In₂SiO₅ (Cmcm) | DFT (PBEsol) | volume 12.2 Å³/atom
Pd₇Ga (Fm3̄m), in the Pd₇Sn lattice | GFN1-xTB (tight binding) | lowest optical phonon at the zone centre (negative if imaginary) 64.01 cm⁻¹
Na₂HgS₂ (I4/mmm) | r2SCAN meta-GGA | lowest optical phonon at the zone centre (negative if imaginary) 21.54 cm⁻¹ | mean electronic relative permittivity 3.721 | long-wavelength refractive index (mean over directions) 1.929 | birefringence (extraordinary less ordinary index) 0.472
SnSi6C (Pm), -2.25% biaxial strain in the (100) plane | r2SCAN meta-GGA | longest distance from Sn to its first shell of neighbours 2.569 Å | strain normal to the (100) plane 0.720 %
Y₂O₂Te (I4/mmm), under an applied pressure of 5 GPa | r2SCAN meta-GGA | calculated band gap 1.49 eV
LiBiTi₂O₆ (Pmm2) | DFT (PBEsol) (remark: doubtful) | mean electron effective mass 1.23 m_e
CaAg₂Se₄ (I4₁/a) | WC | density of states within about 0.4 eV of the Fermi level 0.394 states/eV per atom
Ra₃Sr₃Se₂O₄ (P1̄) | DFT (PBEsol) (remark: doubtful) | hole mass (harmonic mean over directions) 0.831 m_e
half-Heusler NbIrGe | PBE0+SOC | calculated band gap 1.93 eV
Ag₄C₂SO₅ (Pm) | DFT (PBEsol) (remark: doubtful: the cell and its end members may not have kept one structure) | energy of mixing from Ag2CO3 and Ag2CS3 in the P21/m structure -4.348 meV/atom
Ac₂O₃ (P3̄m1) | r2SCAN meta-GGA | static dielectric constant 24.1
AgAl₃As₂Te₂ (P4̄m2), -1.6% isotropic strain within the (100) plane | r2SCAN meta-GGA | volume 26.1 Å³/atom
Ti₄AlSiN₂ (P6̄m2) | rev-vdW-DF2 | density of states within about 0.2 eV of the Fermi level 0.464 states/eV per atom
Nb₂GaSb₃ (P4̄m2) | r2SCAN meta-GGA | volume 20.4 Å³/atom
Ca₂Ta₂O₇ (Fd3̄m), -1.5% [111] uniaxial strain | B3LYP+SOC | calculated band gap 3.99 eV
Cu₃Pd (R3̄m) | vdW-DF-C09 (remark: doubtful: it includes the strain energy of another functional's geometry) | formation energy -0.01 eV/atom
Mg3CdHg2Te6 (C2/m) | HLE17 | calculated smallest direct gap 1.287 eV
AgInSn (Cm) | DFT (PBEsol) | volume 22.5 Å³/atom
Be3Cu5S6Se2 (P3m1) | MACE-MPA-0 (machine-learned potential) | volume 17.4 Å³/atom
IrRhPt₁₀ (C2/m), +1.5% isotropic strain within the (001) plane | v2-sregTM | calculated band gap 0.00 eV
CaYAgGa (F4̄3m) | DFT (PBEsol) | elastic Debye temperature 264.4 K
ordered Hf₀.₅Zr₀.₅SnO₄ (C2) | AK13 | mean electron effective mass 0.73 m_e
CsRbK2Au2Bi2 (Pm) | AM05 (remark: doubtful: it includes the strain energy of another functional's geometry) | formation energy -0.36 eV/atom
Ta₂MoAlN₂ (P4/nmm) | DFT-LDA | density of states within about 0.4 eV of the Fermi level 0.316 states/eV per atom
ordered Cd₀.₂₅Hg₀.₂₅Zn₀.₅S (R3m) | PET-MAD-S 1.6+D3(BJ) (machine-learned potential) (remark: without LO-TO splitting) | highest zone-center phonon frequency 339 cm-1
ordered Hg₀.₂Zn₀.₈S₀.₈Se₀.₂ (Imm2) | HSE06 hybrid DFT | calculated band gap 2.13 eV
Mg₆Zr₂NbPb₃ (C2/m) | r2SCAN meta-GGA (remark: without LO-TO splitting) | highest zone-center phonon frequency 283 cm-1
Cs₂CaCdP₂ (P4̄m2) | r2SCAN meta-GGA | formation energy -0.76 eV/atom
AlB2-type ScB₂, -1.5% [0001] uniaxial strain | HSE06 hybrid DFT | volume 9.9 Å³/atom; vs expt.: unstrained ScB2 (P6/mmm): volume = 10.08 Å³/atom (diffraction)
vacancy-ordered double perovskite Rb₂HfCl₆ | DFT (PBEsol) | calculated smallest direct gap 4.036 eV
Pb₄CdSe₅ (R3̄m) | DFT (PBEsol) | volume 27.1 Å³/atom
B2 ZrRu (Pm-3m) | SevenNet-0 (machine-learned potential) | volume 17.7 Å³/atom; vs expt.: volume = 17.21 Å³/atom (diffraction)